At the r²SCAN+rVV10 level, NaGe2As2 (No. 166) shows a net magnetization of 0.0 Bohr magnetons per atom.
At the r²SCAN+D4 level, BiSbIBr (No. 12) shows a crystal density of 5.96 g/cc.
According to HSE06+D3, InTeCl (Pmn21) has a calculated lowest direct bandgap of 2.90 eV and a crystal density of 4.70 g/cc.
At the hybrid DFT (HSE06) level, Mg3SbBr3 (No. 221) shows a calculated electronic band gap of 1.7 eV.
At the r²SCAN+rVV10 level, BaPtH6 (No. 166) shows a net magnetization of 0.0 Bohr magnetons per atom.
At the DFT (r2SCAN) level, BaInSn2 (No. 123) shows a crystal density of 6.60 g/cc, a signed distance to the hull of all other phases (positive above) of 192 meV per atom, a cohesive energy of the solid of 3.10 eV/atom and a DOS at EF of 0.66 per eV per atom.
According to r²SCAN+rVV10, ZnIn2SeS2 (P3m1) has an enthalpy of formation of -0.7 eV/atom.
According to r²SCAN+U, delafossite cuprous chromite has a maximum local magnetic moment of 2.44 μ_B, a saturation magnetic polarisation Js of 0.00 T and an E(lowest non-FM order) − E(FM) of -6 meV per magnetic atom. Experimentally, it has an ordered moment of 2.8 μB (for Cr, give or take 0.2, the largest moment of an elliptical helix, at 5 K, by neutron diffraction, on a single crystal).